According to r2SCAN, ordered Mg$_{0.5}$Zn$_{0.25}$Cd$_{0.25}$O in P1 (atomic ordering with P1 symmetry) has a calculated E$_{gap}$ of 2.29 eV.
At the PBEsol+DMFT level, Sr$_{3}$NiO$_{4}$ in Pm$\bar{3}$m (same cell size and shape as Sr$_{3}$PbO$_{4}$) shows a calculated E$_{gap}$ of 2.99 eV.
According to HSE06+D3(BJ), C14N2H6SeS in P1 (at 3 GPa) has a calculated direct gap E$_{g}$,dir of 2.285 eV.
Measurements on SnO (P4/nmm) at ambient pressure find a volume of 17.46 Å³/atom (diffraction). According to HSE06+D3, SnO in Cmce (at 4 GPa) has a mean atomic volume of 15.9 Å³/atom.
According to HSE06, Cs$_{2}$TlCl$_{5}$ in I4mm has a formation energy from the elements of -1.47 eV atom⁻¹.
Measurements on Ni (Fm-3m) find a saturation moment per atom of 0.604 μB (fcc). At the r2SCAN level, Ni (nickel) shows a net magnetic moment μ of 0.72 Bohr magnetons per atom.
According to LDA, CaMg$_{5}$AlGa in C2/c has a near-Fermi-level density of states (DOS, window half-width ≈ 0.4 eV) of 0.365 states/eV per atom.
At the r2SCAN-L level, Mg2Hg2ZnSe5 in Imm2 shows a formation energy from the elements of -0.77 eV atom⁻¹.
At the rVV10 level, C2H8ClNOSi in P-1 shows a mean atomic volume of 10.5 Å³/atom.
According to LDA, Cu$_{2}$GeTe$_{3}$ (copper germanium telluride) in Imm2 (under uniaxial strain of +1% in the [001] direction) has a near-Fermi-level density of states (DOS, window half-width ≈ 0.2 eV) of 0.182 states/eV per atom.
According to PBEsol, SrPbW$_{2}$Se$_{8}$ in I$\bar{4}$ (remark: doubtful: two programs disagree under PBEsol) has an electron effective mass m* of 1.37 m0.
Experiment gives Mn3Ga (I4/mmm) at ambient pressure an ordered moment of 2 μB (powder, for Mn, neutron diffraction). According to PBEsol, D03 Mn$_{3}$Ga (pressure: 4 GPa) has a near-Fermi-level density of states (DOS, window half-width ≈ 0.2 eV) of 1.369 states/eV per atom, a mean Fermi velocity ⟨v$_{F}$⟩ of 1.586 10⁵ m/s, a spin polarization ratio near the Fermi energy of 34.14 %, a largest atomic spin magnetic moment of 1.123 Bohr magnetons and a H − H(P63/mmc) of -3.23 meV/atom.
According to PBEsol, Zr$_{3}$AlN in Cmcm has a calculated E$_{gap}$ of 0.00 eV.
At the HSE06 level, Ge$_{3}$Si$_{4}$C$_{3}$ in Cm shows a near-Fermi-level density of states (DOS, window half-width ≈ 0.2 eV) of 0.074 states/eV per atom.
At the r2SCAN level, FeCr2Te4 in C2/m shows a near-Fermi-level density of states (DOS, window half-width ≈ 0.2 eV) of 0.298 states/eV per atom, a spin polarization ratio near the Fermi energy of 21.34 % and a largest atomic spin magnetic moment of 3.283 Bohr magnetons.
According to PBEsol, Co$_{2}$AlSi$_{2}$ in P$\bar{3}$m1 has a mean atomic volume of 12.0 Å³/atom.
According to PBEsol, ordered YAs$_{0.75}$P$_{0.25}$ in Pm$\bar{3}$m has a volumetric mass density of 5.445 g/cm3, an average distance from each atom to its closest neighbor of 2.856 Å, a lattice parameter along the a axis of 5.713 Å and an average of the 6 shortest interatomic distances from the Y site of 2.856 Å.
According to RPA@r2SCAN, AuVF$_{6}$ in R$\bar{3}$ has a formation energy from the elements of -2.01 eV atom⁻¹.
When LaNi (Cmcm) is measured, a = 3.907, b = 10.81, c = 4.396 Å (on the paper's own axes). According to r2SCAN, LaNi in Cmcm (-2% equibiaxial strain in (001)) has a lattice parameter along the a axis of 3.746 Å, a b-axis lattice constant of 10.78 Å, a c of 4.436 Å, a volumetric mass density of 7.323 g/cm3, an average distance from each atom to its closest neighbor of 2.830 Å and a minimum distance from La to its nearest neighbors of 2.921 Å.
According to PBEsol, ordered YPt$_{2}$In$_{0.5}$Ga$_{0.5}$ in P$\bar{3}$m1 has a formation energy from the elements of -0.99 eV atom⁻¹.
According to PBEsol, SmPdGe in Cmcm (same cell size and shape as SmAuGe) has an average distance from each atom to its closest neighbor of 2.775 Å and an average of the 3 shortest interatomic distances from the Pd site of 2.562 Å.
As measured, SbF3 (Ama2) has an optical gap of 4.3 eV (UV-vis-NIR absorption edge). At the r2SCAN level, SbF3 in P63/mmc shows a calculated E$_{gap}$ of 4.60 eV.
According to LDA, demicheleite-(Br) (bismuth thiobromide) in Pnma has a reciprocal of the direction-averaged inverse hole effective mass of 0.673 m0.
According to HSE06, La$_{2}$MnFeO$_{6}$ in R$\bar{3}$ has a net magnetic moment μ of 0.70 Bohr magnetons per atom.